Simulation summary

Calculations on Pd2Si in P-62m with OFR2 yield a heat of formation of -0.68 eV per atom. Experiment gives it a formation enthalpy of -240.2 kJ/mol.

With r2SCAN, we obtain for Bi1 O12 Pb3 V3 in Cc a heat of formation of -2.11 eV per atom.

With LDA, we obtain for monticellite (calcium magnesium orthosilicate) a heat of formation of -3.30 eV per atom. In experiments on CaMgSiO4 (Pnma), the formation enthalpy is -540.6 kcal/mol (monticellite, 298 K).

Calculations on α-strontium metasilicate in C2/c with PBE+D3 yield a heat of formation of -3.08 eV per atom. Measurements on it find a formation enthalpy of -390.4 kcal/mol (298 K).

Calculations on chalcopyrite silver gallium ditelluride with HSE06, corrected for spin-orbit coupling yield a heat of formation of -0.40 eV per atom. Measurements on it find a formation enthalpy of -140.2 kJ/mol, or -0.3633 eV/atom.

With rVV10, we obtain for scheelite-type barium tungsten oxide in I4<sub>1</sub>/a a heat of formation of -2.86 eV per atom. As measured, it has a formation enthalpy of -2.947 eV/atom (298 K).

Calculations on almandine garnet Fe<sub>3</sub>Al<sub>2</sub>Si<sub>3</sub>O<sub>12</sub> with r2SCAN yield a heat of formation of -2.56 eV per atom. Experimentally, Fe3Al2Si3O12 (Ia-3d) has a formation enthalpy of -5264.7 kJ/mol, or -2.7282 eV/atom (almandine, 298 K).

Calculations on B2 ScPt in Pm-3m with r2SCAN, corrected for spin-orbit coupling yield a heat of formation of -1.28 eV per atom. In experiments on it, the formation enthalpy is -209.6 kJ/mol.

Calculations on 2-manganese tetraphosphide with r2SCAN yield a heat of formation of -0.34 eV per atom.

Calculations on K<sub>2</sub>Zn(CN)<sub>4</sub> (dipotassium tetracyanozincate) in Fd-3m with vdW-DF2 yield a heat of formation of -0.34 eV per atom. In experiments on K2Zn(CN)4 (Fd-3m), the formation enthalpy is -100 kJ/mol (298 K).

With vdW-DF-cx, we obtain for pyrite-type OsS2 in Pa-3 a heat of formation of -0.49 eV per atom. When OsS2 (Pa-3) is measured, the formation enthalpy is -145 kJ/mol (cubic, 298 K).

With SCAN, we obtain for Ba2 In1 Sm1 Te5 in Cmc2<sub>1</sub> a heat of formation of -1.49 eV per atom.

Calculations on MnGeAs2 in I-42d with revPBE yield a heat of formation of -0.01 eV per atom.

With BLYP, we obtain for hexagonal Sc<sub>3</sub>In a heat of formation of -0.26 eV per atom.

With HSE06, we obtain for rutile osmium(IV) oxide a heat of formation of -0.91 eV per atom. When it is measured, the formation enthalpy is -1.02 eV/atom (298 K).

Calculations on cubic perovskite potassium trifluoromanganate with LAK yield a heat of formation of -3.17 eV per atom.